DFT results

With PBEsol, from the optical spectrum, we obtain for AlSn<sub>2</sub>Zr<sub>5</sub> (space group #140) (wavelength: 633, thickness: 10) a plasma energy of the free electrons of 2.37 eV.
With r2SCAN, from the optical spectrum, we obtain for Al<sub>3</sub>FeMn<sub>2</sub> (space group #123) a plasma energy of the free electrons of 3.80 eV.
Calculations on Pd7Se4 (space group P21212) with r2SCAN+rVV10, from the optical spectrum yield a plasma energy of the free electrons of 2.30 eV.
Calculations on HgPbSe (space group #67) with r2SCAN+rVV10, from the optical spectrum yield a plasma energy of the free electrons of 2.85 eV.
With r2SCAN, from the optical spectrum, we obtain for Pd3Te8 (space group R-3) a plasma energy of the free electrons of 4.64 eV.
Calculations on BiNi<sub>2</sub>S (space group #51) with r2SCAN, from the optical spectrum yield a plasma energy of the free electrons of 3.13 eV.
With r2SCAN+rVV10, from the optical spectrum, we obtain for LiLa3Se4 (space group Cmmm) a plasma energy of the free electrons of 3.36 eV.
Calculations on N<sub>2</sub>NbTi (space group #123) with r2SCAN, from the optical spectrum yield a plasma energy of the free electrons of 9.17 eV. As measured, Ti0.5Nb0.5N (alloy, Fm-3m) has a plasma energy of 8.57 eV (film, ellipsometry).
Calculations on Sb<sub>3</sub>Sc<sub>4</sub>Te (space group #194) with r2SCAN+rVV10, from the optical spectrum yield a plasma energy of the free electrons of 2.80 eV.
With r2SCAN+rVV10, from the optical spectrum, we obtain for NiSc<sub>2</sub>Si (space group #11) a plasma energy of the free electrons of 1.90 eV.
Calculations on NiPdTe (space group #129) with r2SCAN, from the optical spectrum yield a plasma energy of the free electrons of 5.19 eV.
With r2SCAN, from the optical spectrum, we obtain for B<sub>2</sub>CoNb (space group #62) a plasma energy of the free electrons of 2.85 eV.
With r2SCAN, from the optical spectrum, we obtain for IrLa<sub>3</sub>Sn (space group #62) a plasma energy of the free electrons of 2.25 eV.
Calculations on Co<sub>7</sub>Fe<sub>9</sub> (space group #221) with r2SCAN, from the optical spectrum yield a plasma energy of the free electrons of 6.57 eV.
With r2SCAN+rVV10, from the optical spectrum, we obtain for MoNb<sub>5</sub> (space group #123) a plasma energy of the free electrons of 7.69 eV.
Calculations on CrB-type scandium monosilicide (wavelength: 250, thickness: 10) with PBEsol, from the optical spectrum yield a plasma energy of the free electrons of 3.94 eV.
Calculations on B<sub>3</sub>C<sub>4</sub>Tm<sub>4</sub> (space group #2) with r2SCAN, from the optical spectrum yield a plasma energy of the free electrons of 3.40 eV.
Calculations on CrB-type YGe (space group Cmcm) with r2SCAN, from the optical spectrum yield a plasma energy of the free electrons of 3.86 eV.
With r2SCAN, from the optical spectrum, we obtain for OSc<sub>6</sub>Sn<sub>2</sub> (space group #225) a plasma energy of the free electrons of 2.58 eV.
Calculations on Ni4InSb (space group P-6m2) with r2SCAN+rVV10, from the optical spectrum yield a plasma energy of the free electrons of 4.79 eV.
With r2SCAN, from the optical spectrum, we obtain for hexagonal yttrium disilicide a plasma energy of the free electrons of 7.05 eV.
Calculations on Sn<sub>3</sub>Sr<sub>5</sub> (space group #140) (wavelength: 633, thickness: 10) with PBEsol, from the optical spectrum yield a plasma energy of the free electrons of 1.14 eV.
With r2SCAN, from the optical spectrum, we obtain for Al<sub>3</sub>C<sub>5</sub>Zr<sub>3</sub> (space group #194) a plasma energy of the free electrons of 3.45 eV.
With r2SCAN, from the optical spectrum, we obtain for Ag<sub>2</sub>Pd<sub>5</sub>Sb (space group #139) a plasma energy of the free electrons of 4.53 eV.
Calculations on N<sub>4</sub>Sc<sub>3</sub>Ti (space group #65) (wavelength: 633, thickness: 10) with PBEsol, from the optical spectrum yield a plasma energy of the free electrons of 4.79 eV.
Calculations on Cu<sub>3</sub>Zn (space group #187) with r2SCAN, from the optical spectrum yield a plasma energy of the free electrons of 8.48 eV.
With r2SCAN, from the optical spectrum, we obtain for Ge<sub>6</sub>Ru<sub>7</sub>Sc<sub>4</sub> (space group #229) a plasma energy of the free electrons of 2.26 eV.
With r2SCAN, from the optical spectrum, we obtain for dicobalt germanide (space group #62) a plasma energy of the free electrons of 3.29 eV.
Calculations on BaNi<sub>2</sub>Si<sub>2</sub> (space group #63) with r2SCAN, from the optical spectrum yield a plasma energy of the free electrons of 3.21 eV.
With r2SCAN, from the optical spectrum, we obtain for C<sub>4</sub>GaNb<sub>6</sub> (space group #194) a plasma energy of the free electrons of 3.07 eV.
With r2SCAN, from the optical spectrum, we obtain for CoNbSi (space group #62) a plasma energy of the free electrons of 1.63 eV.
Calculations on Co<sub>5</sub>Ga<sub>6</sub>Mn (space group #71) with r2SCAN, from the optical spectrum yield a plasma energy of the free electrons of 2.83 eV.